First-principles data

Nb2Sc2BC (Cm, monoclinic), point defect P_C (next to 4 Nb and 2 Sc), site fraction 1/4 by PBEsol → density of states within about 0.4 eV of the Fermi level 0.623 states/eV per atom
InGaS3 (R32), (10-10) surface, 5.5 Å film by PBEsol → electron affinity 4.43 eV
Ga2AsSb (R3m, rhombohedral), neutral point defect H_i, 32-atom supercell by LDA → density of states within about 0.4 eV of the Fermi level 0.102 states/eV per atom
Ga2In2Se3Te, point defect As_Se (site 3 of 3) in a sheet, 8.33% As substitution by PBE (remark: doubtful) → net spin moment of the cell 0.500 μB, largest spin moment on one atom 0.174 μB
HfSiO4 (Pmn21), (100) surface, 7.5 Å film by r2SCAN → electron affinity 2.42 eV
Zn2CdMgO4 (Pm, monoclinic) by PBE → energy of formation -1.62 eV/atom
SnGeS2Se2 (Pm, monoclinic) by LDA (remark: doubtful: the gap is so narrow that the bands may be inverted) → mean electron mass 0.43 m_e
Ta8Co3Ni (P422) by PET-OMat-S (machine-learned potential) → volume 15.6 Å³/atom
CrN (P-6m2), (11-20) surface, 8.0 Å film by r2SCAN+rVV10 (remark: doubtful: it includes the strain energy of another functional's geometry) → surface energy 2.57 J/m2
Ru2TiGeO8 (Immm, orthorhombic) by PBE → volume 10.6 Å³/atom
bcc iron(001) surface (Im-3m, cubic), 11.3 Å thin film by PBE → work function 3.90 eV; vs experiment: work function = 4.4 eV ((001) face, approximate value)
boron nitride (P-6m2, hexagonal) by rVV10 → volume 9.0 Å³/atom; vs experiment: BN (F-43m): volume = 5.91 Å³/atom (diffraction)
rock-salt vanadium carbide(001) surface (Fm-3m, cubic), 14.4 Å thin film by LDA → work function 4.78 eV; vs experiment: VC (Fm-3m): work function = 3.85 eV (298 K)
B1 scandium nitride(001) surface, 11.3 Å thin film by HSE03 → electron affinity 3.14 eV
diiron arsenide (P4/nmm, tetragonal), point defect Zn_Fe (12-fold site), site fraction 1/16 by PBEsol → substitution energy 1.11 eV
RuFeBi2O6 (R3, rhombohedral) by PET-OMat-S (machine-learned potential) → shear modulus (Hill average) 33.17 GPa, Young's modulus (Hill average) 89.95 GPa, highest zone-centre vibration of the computed cell 606.4 cm⁻¹, Poisson's ratio (Hill average) 0.356, longitudinal speed of sound in a polycrystal 4.198 km/s, transverse speed of sound in a polycrystal 1.985 km/s
MnFe2Ni9 (P-3m1), (0001) surface, 6.1 Å film by PBEsol (remark: doubtful) → spin polarisation near the Fermi level -47.30 %
Mo2ZrHfC4(010) surface (C2/m, monoclinic), 7.9 Å thin film by PBE → work function 3.69 eV
ZnHgSeSO8 (Pm, monoclinic), point defect N_O (site 2 of 6), site fraction 1/16 by revPBE → net spin moment of the cell 1 μB, largest spin moment on one atom 0.311 μB
ZrHfN2 (R-3m, rhombohedral), neutral point defect C_i, 28-atom supercell by PBEsol → density of states within about 0.4 eV of the Fermi level 0.279 states/eV per atom
ZnMg4O5(001) surface (Immm, orthorhombic), 22.1 Å thin film by LDA → electron affinity 2.87 eV
TiSrLiH6 (F-43m, cubic), point defect Sn_Ti, site fraction 1/4 by PBEsol → net spin moment of the cell 4 μB, largest spin moment on one atom 0.940 μB
WReS4 (Pm, monoclinic), nanosheet, 1 layer thick by LDA → work function 4.58 eV
bismuth selenobromide (Pnma, orthorhombic) by LDA (remark: doubtful: it includes the strain energy of another functional's geometry) → energy of formation -0.65 eV/atom